First-principles data

Compound  Symmetry  System  Functional  Average volume per atom [Å³ per atom]  experiment
Sc2Mo3Mn4Al3C6  P-62m  -  r²SCAN  11.9  -
SrCo2NbN3  P4/nmm  -  r²SCAN  13.5  -
BaMnTaO5  C2/m  -  r²SCAN+U  13.3  -
VNi2  Cmcm  -  r²SCAN  11.1  VNi2 (Immm): volume 11.57 Å³/atom (diffraction)
Ti2V3P5  P-6m2  -  r²SCAN+rVV10  14.7  -
Gd2PdAuSe5  P-1  -  r²SCAN+rVV10  23.7  -
Be2SiO4  P21/m  -  r²SCAN  9.2  Be2SiO4 (R-3): volume 8.82 Å³/atom (diffraction)
Co3Rh5  P-6m2  -  r²SCAN  12.9  -
Fr4SnTe4  I-42m  -  r²SCAN+rVV10  52.0  -
Au3SbSe4  P2/c  -  r²SCAN+rVV10  26.8  -
orthorhombic Sb2Se3  Pnma  -  r²SCAN+rVV10  27.8  volume 27.09 Å³/atom (diffraction)
ScMoN2  F-43m  -  r²SCAN  10.5  -
Ta7B2  Pmc21  no spin  r²SCAN  15.1  -
Cu2Hg2O5  P1  -  r²SCAN+rVV10  12.1  -
Mn4IrSi3N8  P-4  -  r²SCAN  10.9  -
MnO(OH)  Cc  -  r²SCAN+U  9.3  MnO(OH) (Pnma): volume 8.72 Å³/atom (diffraction)
Ti3RuGa2Ge3  P1  -  r²SCAN  16.3  -
ScAlZrSe5  P63mc  -  r²SCAN+rVV10  24.1  -
Ti2SiN4  C2/m  -  r²SCAN  10.5  -
MoNiIrSi2  Pnma  -  r²SCAN  12.9  -
MnZr3N5  P1  -  r²SCAN  12.8  -
rock-salt PdH  -  -  r²SCAN  8.6  volume 8.12 Å³/atom (diffraction)
YRuVO6  P-1  -  r²SCAN  11.4  -
CuMo2F8  P2/m  -  r²SCAN+U  14.2  -